{"formula": "ordered Mg₀.₅Zn₀.₅O", "sg": "P3m1", "case": "uniaxially strained by +2% along [0001]", "xc": "PET-OMat-S+D3(BJ) (machine-learned potential)", "atomic volume [Å^3/atom]": 12}
{"formula": "Ba2TiSnO6", "sg": "Fm-3m", "xc": "rigid-ion Morse (force field)", "atomic volume [Å^3/atom]": 13}
{"formula": "Ga₂AlPAs₂", "sg": "P3m1", "case": "-0.75% biaxial strain parallel to (112̄0)", "xc": "LDA", "remark": "doubtful", "effective mass of electrons [mₑ]": 0.07}
{"formula": "A15 V3Ga", "sg": "Pm-3n", "case": "-1% biaxial strain in the (001) plane", "xc": "GGA-PBE", "atomic volume [Å^3/atom]": 14}
{"formula": "Ga4TeSe2S", "sg": "P3m1", "xc": "HSE06@PBE", "computed energy gap [eV]": 1.2}
{"formula": "cubic lanthanum aluminium oxide", "sg": "Pm3̄m", "case": "uniaxially strained by -1.5% along [111]", "xc": "LDA", "frequency of the lowest Γ-point optical mode (negative values denote imaginary frequencies) [1/cm]": 163.2}
{"formula": "Cs2Sr2BrCl5", "sg": "I4/mmm", "xc": "GGA-PBEsol", "atomic volume [Å^3/atom]": 36}
{"formula": "beta-tin elemental silicon", "case": "uniaxially strained by -1.2% along [110]", "xc": "PET-OMAD-S (machine-learned potential)", "frequency of the lowest Γ-point optical mode (negative values denote imaginary frequencies) [1/cm]": 142.1}
{"formula": "CaSnSe₂Te", "case": "free-standing 2D crystal, keeping the PbSnSe₂Te lattice", "xc": "optB86b-vdW", "remark": "doubtful", "vacuum work function [eV]": 5.4}
{"formula": "Sc₃InGa₂N₆", "sg": "C2", "case": "keeping the Sc₃InAl₂N₆ lattice", "xc": "LDA", "effective mass of electrons [mₑ]": 0.50}
{"formula": "KLaHf₂O₆", "sg": "P4/mmm", "xc": "GGA-PBEsol", "atomic volume [Å^3/atom]": 14}
{"formula": "CrTiCN", "sg": "Cm", "xc": "PET-OMat-S (machine-learned potential)", "formation energy [eV/atom]": -0.7}
{"formula": "YGe2SbTe5", "sg": "P3m1", "xc": "HSE06@PBE", "computed E_g^dir [eV]": 0.812}
{"formula": "PbZnO₂", "sg": "P4mm", "xc": "mBJ", "computed E_g^dir [eV]": 2.981}
{"formula": "ordered SbSBr₀.₂₅I₀.₇₅", "sg": "Pm", "case": "under uniaxial strain of +1% in the [001] direction, other dimensions fixed", "xc": "PBE+D3", "hole effective mass (harmonic mean over directions) [mₑ]": 1.016}
{"formula": "HfTi₂VSe₈", "sg": "P2", "xc": "AM05", "net magnetization [μ_B/atom]": 0.1}
{"formula": "TiTaO₄", "sg": "Cmmm", "xc": "GGA-PBEsol", "net magnetization [μ_B/atom]": 0.1}
{"formula": "NaBiTe2", "sg": "I41/amd", "xc": "r²SCAN", "ρ [g cm⁻³]": 6.231, "average nearest-neighbour interatomic distance [Å]": 3.139, "a [Å]": 6.313, "c-axis lattice parameter [Å]": 13.03, "smallest separation between any bismuth atom and another atom [Å]": 3.132}
{"formula": "Ga₃PAsSb", "sg": "Imm2", "xc": "GW (G0W0@PBE)", "computed E_g^dir [eV]": 1.012}
{"formula": "rhombohedral graphite (carbon)", "case": "+1.5% biaxial strain parallel to (0001)", "xc": "r2SCAN+rVV10", "frequency of the lowest Γ-point optical mode (negative values denote imaginary frequencies) [1/cm]": 876.2}
{"formula": "Heusler MnCo₂Ga", "sg": "Fm3̄m", "measured": "saturation moment per atom 1.012 μB (L21 full Heusler (Cu2MnAl type), magnetometry)", "xc": "revPBE", "net magnetization [μ_B/atom]": 1.0}
{"formula": "TiWSi₄", "sg": "F222", "xc": "GGA-PBEsol", "maximum first-shell bond length around titanium [Å]": 3.180}
{"formula": "BaTiIr6Si4", "sg": "P6/mmm", "xc": "GGA-PBE", "electron spin polarization in an energy window around E_F [%]": 30.98, "largest on-site spin moment [Bohr magnetons]": 0.863}
{"formula": "SnCrMnO₄", "sg": "P2₁2₁2₁", "xc": "PBE+U", "formation energy [eV/atom]": -1.9}
{"formula": "wurtzite gallium monoarsenide", "sg": "P6₃mc", "measured": "a = 3.989, c = 6.564 Å (powder); GaAs (zincblende, F-43m): density 5.316 g/cm³ (300 K)", "xc": "GGA-PBEsol", "ρ [g cm⁻³]": 5.218, "average nearest-neighbour interatomic distance [Å]": 2.461, "a [Å]": 4.010, "c-axis lattice parameter [Å]": 6.609, "smallest separation between any gallium atom and another atom [Å]": 2.461}
{"formula": "gallium monosulfide", "case": "free-standing 2D crystal, uniaxial strain of -0.75% in the sheet plane, transverse to the shortest primitive vector", "xc": "HSE06@PBE", "computed energy gap [eV]": 3.3}
{"formula": "ordered Sr₀.₅Ca₀.₅RuO₃", "sg": "Amm2", "xc": "MACE-MPA-0 (machine-learned potential)", "formation energy [eV/atom]": -1.9}
{"formula": "Mg₁₀AlAs", "sg": "Amm2", "xc": "MACE-MPA-0 (machine-learned potential)", "atomic volume [Å^3/atom]": 22}
{"formula": "ordered SrBr₁.₅I₀.₅", "sg": "P6̄m2", "xc": "LDA", "hole effective mass (harmonic mean over directions) [mₑ]": 2.558}
{"formula": "Cs2PdI6", "sg": "I4/mmm", "case": "+1% biaxial strain in the (001) plane, other dimensions held", "xc": "r²SCAN", "effective mass of electrons [mₑ]": 0.15}
{"formula": "BiSi₃", "sg": "Im3̄m", "case": "+1% biaxial strain parallel to (001)", "xc": "r²SCAN", "computed energy gap [eV]": 0.0}
{"formula": "BaPbSn₂S₄", "sg": "C2/m", "case": "+1.5% biaxial strain parallel to (010)", "xc": "GW (G0W0@PBE)", "computed energy gap [eV]": 1.3}